DFT results

Within DFT-PBEsol, the (10-10) surface of Ta2CuGa3 in P63/mmc is found to have a vacuum work function of 4.6 eV. Within r2SCAN+rVV10, KZnAs in P63/mmc is found to have a formation enthalpy of -0.6 eV atom⁻¹. BaBS3 in P21/c was studied in DFT-r2SCAN, where its density equals 3.13 g/cm3, its decomposition energy (negative if stable) equals 20 meV atom⁻¹ and its cohesive energy equals 4.72 eV atom⁻¹. a (1 0 0)-oriented triclinic Ti₁₁Ba₂O₂₄ surface in P1 was studied in DFT-r2SCAN, where its surface energy equals 0.8 J m⁻². Within DFT-HSE06, trigonal caesium antimony bromide in P3̄m1 is found to have a computed VBM–CBM gap of 2.4 eV. Experimentally, it has an optical gap of 2.5 eV (layered vacancy-ordered perovskite, powder, UV-vis reflectance). Within r2SCAN+rVV10, monoclinic TaHg₃Cu₈Si₄Te₈Se₈ in C2 (remark: the magnetic order is undecided) is found to have a magnetization M of 0.0 Bohr magnetons per atom. AlZr₃C₂ MAX phase was studied in DFT-HSE06, where its computed VBM–CBM gap equals 0.0 eV. sphalerite zinc telluride was studied in a search for surface states (r2SCAN), where its computed in-gap extent of unoccupied surface states below the bulk CBM equals 0.00 eV, its computed energy by which filled surface states extend into the bandgap equals 0.00 eV and its computed combined extension of occupied and unoccupied surface states into the gap equals 0.00 eV. quartz-type germanium oxide (non-spin-polarized) was studied in r2SCAN+rVV10, where its formation enthalpy equals -1.8 eV atom⁻¹. Measurements on GeO2 (hexagonal, P3121) find a formation enthalpy of -551 kJ/mol (298 K). orthorhombic Bi₆Al₂Ca₅ in Pbam was studied in DFT-r2SCAN, where its formation enthalpy equals -0.8 eV atom⁻¹. Within DFT-r2SCAN, trigonal Bi₂Mg₂Ca in P3m1 is found to have a formation enthalpy of -0.5 eV atom⁻¹. triclinic V₅Mn₇O₁₆ in P1̄ was studied in r2SCAN+U, where its B0 equals 159 GPa. Within the study of adsorption in HSE06+D4 (starting from r2SCAN's structures), a (1 1 0)-oriented tetragonal NiLiSbO₄ surface in P4₁22 (slab: large) is found to have an OH adsorption energy (HSE06+D4) of 0.58 eV. tetragonal Pb₂Zr₆O in P4/mnc was studied in DFT-r2SCAN, where its density equals 8.79 g/cm3, its decomposition energy (negative if stable) equals 124 meV atom⁻¹, its cohesive energy equals 5.51 eV atom⁻¹ and its total density of states (TDOS) at EF equals 0.56 per eV per atom. Within RPA, on RPBE's structures, a (0 1 0)-oriented orthorhombic Co₂CrTi₃ surface in Cmmm (sites: 1) is found to have an OH adsorption energy (RPA) of -1.99 eV. monoclinic Ir₇Ru₃ in C2/m was studied in DFT-r2SCAN, where its density equals 19.58 g/cm3, its decomposition energy (negative if stable) equals 5 meV atom⁻¹, its cohesive energy equals 6.91 eV atom⁻¹ and its total density of states (TDOS) at EF equals 0.83 per eV per atom. Within DFT-r2SCAN, a (0 1 1)-oriented orthorhombic RuNiLu surface in Imma (non-spin-polarized) is found to have a vacuum work function of 3.0 eV. triclinic SiTeS in P1̄ was studied in r2SCAN+rVV10, where its V/N equals 30 Å³/atom. Within r2SCAN+rVV10, a neutral Hg vacancy in tetragonal Hg₄MgTe₅ in I4̄ is found to have a total magnetic moment change ΔM upon vacancy formation of 0.00 Bohr magnetons. Within DFT-r2SCAN, a (1 1 0)-oriented AlMnCu₂ Heusler alloy surface in Fm3̄m is found to have a meta-GGA (r2SCAN) adsorption energy for *F of -1.26 eV. orthorhombic PtTaTe₅ in Cmcm was studied in r2SCAN+D4, where its formation enthalpy equals -0.4 eV atom⁻¹. Within DFT-HSE06, Mg(BF4)F in C2/c is found to have a computed VBM–CBM gap of 10.0 eV. Within DFT-r2SCAN, a Na interstitial defect in rhombohedral MoMg₃O₆ in R3 is found to have a net cell magnetic moment change ΔM for one added Na atom of 1 Bohr magnetons. MgAlO(PO4) in P21/c was studied in DFT-HSE06, where its computed Eg^dir equals 7.11 eV.